Computed values

trigonal PbGe<sub>3</sub>C<sub>2</sub> [P3m1, #156], -1.5% biaxial strain in the (11-20) plane
functional: PBEsol
electronic density of states near the Fermi level (within about 0.2 eV): 0.144 states/eV per atom
energy difference ΔE with respect to the unstrained lattice: 4.514 meV atom⁻¹
⟨σ<sub>∥</sub>⟩ (tension positive): -2.796 GPa

tetragonal Ag<sub>2</sub>NiPd<sub>9</sub> [P4/mmm, #123], -3% biaxial strain in the (001) plane, other dimensions held
functional: PBEsol
electronic density of states near the Fermi level (within about 0.4 eV): 1.204 states/eV per atom
spin polarization near the Fermi level: -18.56 %
⟨σ<sub>∥</sub>⟩ (tension positive): -14.38 GPa

monoclinic GaCoSc<sub>2</sub>Ge [C2/m, #12], -4.5% uniaxial strain along [100], other dimensions held
functional: HSE06
electronic density of states near the Fermi level (within about 0.2 eV): 0.390 states/eV per atom

orthorhombic SnSi<sub>5</sub>C<sub>2</sub> [Pmm2, #25], +3.6% shear strain between [010] and [100]
functional: r2SCAN
optical reflectivity at a wavelength of 589 nm: 57.55 %
index of refraction n for 589 nm light: 3.585
k at 589 nm: 3.572
index of refraction n for 193 nm light: 1.038
k at 193 nm: 2.616

C14 Co<sub>2</sub>Ta, +3.6% biaxial strain in the (10-10) plane
functional: EAM (force field)
energy difference ΔE with respect to the unstrained lattice: 27.87 meV atom⁻¹
⟨σ<sub>∥</sub>⟩ (tension positive): 9.038 GPa

orthorhombic Al<sub>4</sub>CaBaSe<sub>4</sub>Te<sub>4</sub> [C222, #21], +1.5% uniaxial strain along [010], other dimensions held
functional: HSEsol
computed band gap: 2.82 eV

rhombohedral InLa<sub>3</sub>Ba<sub>3</sub>O<sub>9</sub> [R3, #146]
functional: WC
computed minimum vertical band gap: 2.781 eV

Hf2Al [Cmcm]
functional: MS-PBEl
electronic density of states near the Fermi level (within about 0.2 eV): 0.765 states/eV per atom

monoclinic CaSrO<sub>4</sub> [C2/m, #12]
functional: MACE-MPA-0 (machine-learned potential)
remark: doubtful: it relaxed to a cell whose proportions differ from the given one's by over 8%
polycrystalline shear modulus in the Voigt-Reuss-Hill approximation: 36.53 GPa
VRH-averaged elastic modulus E: 96.43 GPa
Hill-averaged Poisson ratio: 0.320
aggregate compressional wave velocity V<sub>P</sub>: 6.121 km/s
shear sound speed (polycrystalline): 3.151 km/s
Θ<sub>D</sub> (elastic): 431.6 K

rhombohedral Ir<sub>3</sub>Ru<sub>3</sub>V<sub>2</sub> [R-3m, #166], +1.8% shear strain between [0001] and [11-20]
functional: r2SCAN
electronic density of states near the Fermi level (within about 0.2 eV): 0.760 states/eV per atom
energy difference ΔE with respect to the unstrained lattice: 2.188 meV atom⁻¹
stress in shear: 2.853 GPa

C7H6ClNO2 [P-1]
functional: rVV10
remark: doubtful
hole eff. mass (directional harmonic avg.): 3.458 m_e

LaPd6Sb [P4/mmm]
functional: PBEsol
remark: without LO-TO splitting
ω<sub>max</sub>(Γ): 184 cm⁻¹

monoclinic Si<sub>3</sub>Ge<sub>4</sub> [C2/m, #12], at 4 GPa
functional: SCAN
hole eff. mass (directional harmonic avg.): 0.161 m_e

rhombohedral Fe<sub>4</sub>Ti<sub>3</sub>Mg [R-3m, #166]
functional: PBEsol+DMFT
maximum long-time d-shell magnetic moment in the paramagnetic phase: 0.555 Bohr magnetons
max. instantaneous d moment: 1.820 Bohr magnetons
quasiparticle mass renormalization: 1.618

rutile magnesium fluoride [P4<sub>2</sub>/mnm, #136], -2% biaxial strain in the (001) plane
functional: PBEsol
energy difference ΔE with respect to the unstrained lattice: 6.054 meV atom⁻¹
⟨σ<sub>∥</sub>⟩ (tension positive): -4.003 GPa

tetragonal HgCd<sub>2</sub>S<sub>3</sub> [I4/mmm, #139]
functional: HSE06
remark: doubtful: it includes the strain energy of another functional's geometry
heat of formation: -0.39 eV/atom

beta-SbO2 [C2/c]
functional: evGW0@r2SCAN
computed minimum vertical band gap: 4.371 eV
experimental value: SbO2 (Pna21): band gap = 3.26 eV (powder, UV-vis absorption at room temperature)

AuSi4Sb2 [C2/m], -2% biaxial strain in the (001) plane
functional: r2SCAN
average volume per atom: 21.1 A^3/atom

triclinic C<sub>16</sub>H<sub>11</sub>N<sub>3</sub> [P-1, #2], at 2 GPa
functional: r2SCAN
hole eff. mass (directional harmonic avg.): 1.809 m_e

trigonal RhBaSO<sub>6</sub> [P312, #149], +2.25% shear strain between [0001] and [11-20]
functional: HSE06
remark: doubtful: the cells may differ in a second way, such as a distortion that only some of them made, so their differences needn't come from the stated change
computed band gap: 1.54 eV

tetragonal Bi<sub>2</sub>Sc<sub>2</sub>Cs<sub>2</sub>S [I4/mmm, #139]
functional: rVV10
electronic density of states near the Fermi level (within about 0.2 eV): 0.297 states/eV per atom

rhombohedral InGeTe<sub>3</sub> [R-3, #148], -1.5% biaxial strain in the (0001) plane
functional: PBEsol0
computed band gap: 1.79 eV

PbZnTe2 [R3m], +2% biaxial strain in the (0001) plane
functional: r2SCAN+D3(BJ)
hole eff. mass (directional harmonic avg.): 0.410 m_e
energy difference ΔE with respect to the unstrained lattice: 5.575 meV atom⁻¹
⟨σ<sub>∥</sub>⟩ (tension positive): 1.187 GPa

U2NiAgSn2 [P-6m2]
functional: r2SCAN
average volume per atom: 20.8 A^3/atom